DFT results

Rb2NaNbSe4 (space group I-42m) | PBEsol (remark: without LO-TO splitting) | highest optical phonon frequency at Γ 307 1/cm
Zn4Sn2TeSe5 (space group C2/m) | MACE-MPA-0 (machine-learned potential) (remark: without LO-TO splitting) | highest optical phonon frequency at Γ 158 1/cm
wurtz-stannite Cu2ZnSiS4, +1.5% strain applied along the [001] axis | PBEsol (remark: without LO-TO splitting) | highest optical phonon frequency at Γ 508 1/cm
211 MAX phase Hf2AlC, in the unit cell of Hf2GaC | r2SCAN (remark: without LO-TO splitting) | highest optical phonon frequency at Γ 600 1/cm
NbMoSi4 (space group C2/m), at 4.5 GPa | HSE06 (remark: without LO-TO splitting) | highest optical phonon frequency at Γ 423 1/cm
Hf2TiS5Se (space group Cm), +4.5% uniaxial strain along [100] | rVV10 (remark: without LO-TO splitting) | highest optical phonon frequency at Γ 324 1/cm
CuAu-ordered CuInS2 (space group P-4m2), (110) biaxial strain, ε = -1.5% | HSE06 (remark: without LO-TO splitting) | highest optical phonon frequency at Γ 313 1/cm; vs measured: unstrained CuInS2 (I-42d): highest zone-centre phonon 328 cm⁻¹ (infrared spectroscopy)
HfTiSe2Te2 (space group P3m1) | HSE06+D3(BJ) (remark: without LO-TO splitting) | highest optical phonon frequency at Γ 313 1/cm